DFT results

[PET-OMat-S (machine-learned potential)] orthorhombic Zr2RhP [Amm2] (remark: without LO-TO splitting): highest phonon wavenumber at q = 0 (without LO–TO splitting) = 312 cm-1
[r2SCAN] orthorhombic BiNbO4 [Cmc2_1], biaxial ε_∥ = +2%, (001) plane (remark: without LO-TO splitting): highest phonon wavenumber at q = 0 (without LO–TO splitting) = 874 cm-1 [lab value: unstrained BiNbO4 (Pnna): highest zone-centre phonon 894 cm⁻¹ (powder, Raman scattering at room temperature)]
[PET-OMat-S (machine-learned potential)] monoclinic Pb2Sn2Se2STe [Cm], biaxial ε_∥ = +1%, (001) plane (remark: without LO-TO splitting): highest phonon wavenumber at q = 0 (without LO–TO splitting) = 161 cm-1
[PET-OMAD-S (machine-learned potential)] orthorhombic Ga2B3P5 [Imm2] (remark: without LO-TO splitting): highest phonon wavenumber at q = 0 (without LO–TO splitting) = 728 cm-1